Al2 S1 Se1 (P3m1, No. 156) | r2SCAN | theoretical energy band gap 1.62 eV
C2 Si1 Ti1 (P3m1, No. 156), P3m1 ordered phase, 25% dissimilar pairs | PET-OMat-S (machine-learned potential) | total energy with respect to the P63mc-ordered phase -58.23 meV per atom
Nb1 P1 (I4_1md, No. 109), biaxial ε_∥ = -1.5%, (110) plane | PBEsol | E_strained − E_unstrained 10.75 meV per atom | mean in-plane stress σ_∥ (positive = tensile) -7.571 GPa
2H-SiGe | LDA (VWN) (remark: doubtful: it includes the strain energy of another functional's geometry) | energy difference ΔE with respect to the Imm2 phase 10.62 meV per atom
B3 Ga2 N6 Sc1 (Cm, No. 8) | PBEsol | density 4.695 g/cm3 | mean nearest-neighbor separation 1.664 Å | unit-cell edge length a 10.64 Å | cell parameter along the b axis 2.909 Å | lattice parameter c 7.120 Å | lattice parameter β (conventional cell) 105.0 deg
C1 Fe1 V1 (P3m1, No. 156), under uniaxial strain of +0.8% in the [0001] direction | r2SCAN | magnetic moment 0.62 μB/atom
C (Fd-3m, No. 227) | MS2 | theoretical energy band gap 4.79 eV [lab value: band gap = 5.45 eV (diamond, undoped)]
Ge6 Pb1 Si5 (P3m1, No. 156) | PET-MAD-S 1.6 (machine-learned potential) | G_VRH 38.70 GPa | aggregate Young's modulus Y (VRH) 97.98 GPa | C11 124.6 GPa | C12 44.58 GPa | C13 35.88 GPa | C33 146.4 GPa
Al2 O6 Sr1 Zr1 (R32, No. 155) | PBE (remark: doubtful) | harmonic mean of the directional hole effective masses 1.942 m_e
Al2 Ga1 In1 S6 (R3, No. 146) | PBE | density 3.762 g/cm3 | mean nearest-neighbor separation 2.425 Å | unit-cell edge length a 6.252 Å | lattice parameter c 16.86 Å | mean distance between the S site and its first-shell neighbors 2.474 Å
Ba2 O6 Sn1 Ti1 (Amm2, No. 38) | GLLB-SC | conduction-band effective mass 0.45 m_e
Al2 Pt1 (I4/mmm, No. 139) | PBE | density 8.989 g/cm3 | mean nearest-neighbor separation 2.600 Å | unit-cell edge length a 3.412 Å | lattice parameter c 7.904 Å | ⟨d⟩ from the Pt site to its 10 NNs 2.720 Å [lab value: Al2 Pt1 (Fm-3m): density = 7.963 g/cm³ (X-ray)]
Ca1 La1 Ni2 S6 (Fm-3m, No. 225) | PBEsol | ΔH_f -0.92 eV/atom
P2 W1 (C2/m, No. 12), biaxial ε_∥ = +0.5%, (010) plane | PBEsol | unit-cell edge length a 8.509 Å | cell parameter along the b axis 3.142 Å | lattice parameter c 7.490 Å | density 9.341 g/cm3 | mean nearest-neighbor separation 2.389 Å | shortest W–neighbor distance in the first coordination shell 2.467 Å [lab value: P2 W1 (alpha, monoclinic OsGe2-type, C2/m): a = 8.49, b = 3.162, c = 7.456 Å (single crystal, single-crystal X-ray diffraction, on the paper's own axes); unstrained P2 W1 (α, C2/m): density = 9.3 g/cm³]
gamma-CuBr (F-43m) | HSE06 | theoretical min. direct gap 1.657 eV [lab value: band gap = 2.94 eV (cubic, 300 K, direct)]
Ag2NiSn (Pm), +2.25% biaxial strain in the (001) plane | PW91 | near-Fermi-level density of states (DOS, window half-width ≈ 0.2 eV) 0.478 states/eV per atom | E_strained − E_unstrained 5.861 meV per atom | mean in-plane stress σ_∥ (positive = tensile) 2.238 GPa